With MS2, we obtain for Cd2Zn2S3Se in Pmm2 (remark: doubtful: it includes the strain energy of another functional's geometry) a ΔH_f of -0.65 eV atom⁻¹. With LDA, we obtain for ordered In0.8Ga0.2P in Cm, No. 8 (+1.5% (010) biaxial strain) a cell length a of 13.67 Å, a cell length b of 4.018 Å, a c-axis lattice parameter of 10.10 Å, a mass per unit volume of 4.698 g/cm^3, an average nearest-neighbor distance of 2.466 Å and a smallest first-neighbour distance of indium of 2.522 Å. Calculations on Sr2PbTiO6 in I4/m, No. 87 with MACE-MPA-0+D3(BJ) (machine-learned potential) yield a ΔH_f of -2.65 eV atom⁻¹. Calculations on orthorhombic perovskite LaInO3 with PBE yield a reciprocal of the direction-averaged inverse hole effective mass of 1.127 m_e. Calculations on AuHgPb8 in C222, No. 21 with PBE yield a cell length a of 7.145 Å, a cell length b of 12.19 Å, a c-axis lattice parameter of 7.154 Å, a mass per unit volume of 10.95 g/cm^3 and an average nearest-neighbor distance of 3.019 Å. When InSe (P63/mmc) is measured, the band gap is 1.34 eV (as the energy of the lowest free exciton, at 17 K, by optical absorption, on a single crystal). With HSE06@PBE, we obtain for beta-InSe in P63/mmc (at 2 GPa) a calculated minimum direct band gap of 1.134 eV. With PBE, we obtain for TiPt2NiSi4 in Pm (+2.25% uniaxial strain along [010]) a longest Pt bond length in the first coordination shell of 2.990 Å and an average transverse strain of -0.777 %. Calculations on FeBN2 in P-6m2 with rev-vdW-DF2 yield an electronic DOS in a window of about ±0.2 eV centered on the Fermi energy of 0.445 states/eV per atom and a mean Fermi speed of 3.100 10⁵ m/s.